DFT results

[phonons at Γ and the response to a field (r2SCAN+rVV10)] Sc₂GeTe₄ (C2/m), temperature: 300, carriers: electrons, doping: 19: εs (AMSET input) = 47.9, effective PO phonon energy ħω_PO = 20 meV
[HSE06+D3] Zn2TeSe (R3m): mean atomic volume = 25 Å3/atom
[r2SCAN+DMFT at 600 K with a fixed double counting, paramagnetic, from the conductivity under 0.5 eV] Fe6Ge2B (P-62m): plasma energy ħω_p from σ1(ω) below 0.5 eV in dynamical mean-field theory = 4.16 eV
[HSEsol] chalcopyrite magnesium silicon phosphide: mean atomic volume = 20 Å3/atom [measured: volume 20.65 Å³/atom (diffraction)]
[DFT-r2SCAN] B3 aluminum antimonide: r2SCAN λep at a hole doping of 0.05 h⁺/atom = 0.254, r2SCAN logarithmically averaged phonon energy ħω_log at a doping of 0.05 holes per atom = 16.5 meV, r2SCAN superconducting transition temperature from anisotropic theory with 0.05 holes per atom = 0.0 K, superconducting Tc at 0.05 holes/atom (r2SCAN) = 0.0 K
[DFT-r2SCAN] Mg2PdIn (F-43m): ρ_calc = 6.16 g/cm³, cohesion energy = 2.88 eV atom⁻¹, density of states at the Fermi level = 0.245 per eV per atom
[r2SCAN+U] Na2Cu5Si4O14 (P-1) (remark: without scattering by spins): BTE-calculated LTC along the a axis at 300 K using r2SCAN+U = 4.64 W/m·K, r2SCAN+U phonon thermal conductivity in the b direction at 300 K from the Boltzmann transport equation = 3.46 W/m·K, r²SCAN+U Boltzmann transport lattice thermal conductivity κ_lat along [001] at 300 K = 4.83 W/m·K, maximum directional κL at 300 K from the r2SCAN+U phonon Boltzmann transport equation = 7.30 W/m·K, orientation-averaged κph at 300 K with all elements monoisotopic (Boltzmann transport, r2SCAN with a Hubbard U correction) = 5.32 W/m·K
[r2SCAN+rVV10, averaged at 300 K] rutile stannic oxide (P4₂/mnm): average effective mass of holes = 1.56 m0
[r2SCAN+rVV10] α-magnesium pyrovanadate (010) surface: γ_surf = 0.8 J m-2
[DFT-HSE06] Rb₂TeS₄ (C2/m): mean atomic volume = 31 Å3/atom
[DFT-r2SCAN] MgNi₃O₆ (P-1): bulk modulus = 121 GPa
[DFT-r2SCAN] K₂Ba₂O₃ (C2/m): mean atomic volume = 24 Å3/atom
[AMSET without the carriers' screening of phonons (r2SCAN's bands fitted to HSE06's, with spin-orbit coupling)] Cd₃ZnS₄ (P-43m): AMSET electron drift mobility at T = 900 K = 49 cm²/(V s), AMSET power factor at 900 K and optimal electron doping = 4.1 μW/(cm K²), Seebeck coefficient calculated with AMSET at 900 K and an electron concentration of 10¹⁹ cm⁻³ = -228 uV/K, peak n-type ZT at 900 K with an assumed lattice thermal conductivity = 0.29, second-best-axis μn at 900 K computed with AMSET = 49 cm²/(V s), Fröhlich scattering rate for electrons in the pristine material at 900 K = 162.5 per ps
[r2SCAN+DMFT at 600 K with a fixed double counting, paramagnetic, with an assumed rate for phonons] Tc₈Co (I4/mmm) (remark: with mostly assumed scattering): dc resistivity ρ at T = 600 K (DMFT) = 18 μΩ-cm
[DFT-r2SCAN] wadsleyite (magnesium orthosilicate), (121) facet: γ_surf = 1.7 J m-2
[DFT-r2SCAN] PdAg₂ (C2/m): mean atomic volume = 16 Å3/atom